Task: estimate the r2SCAN meta-GGA result for Na2AsBr5 (C2, #5).
Answer: r2SCAN band gap before spin-orbit correction 1.97 eV

Q: What does r2SCAN meta-GGA give for Ca2InSbO6 (C2/m, #12)?
A: The r2SCAN band gap before spin-orbit correction is 2.93 eV.
Experimentally, Ca2InSbO6 (P21/c) has a band gap of 4.5 eV (powder, diffuse reflectance).

Q: What does r2SCAN meta-GGA give for Ba9As4S15 (R3m, #160)?
A: The r2SCAN band gap before spin-orbit correction is 2.19 eV.

Q: What does r2SCAN meta-GGA give for K4AgAuP2 (C2/m, #12)?
A: The r2SCAN band gap before spin-orbit correction is 1.29 eV.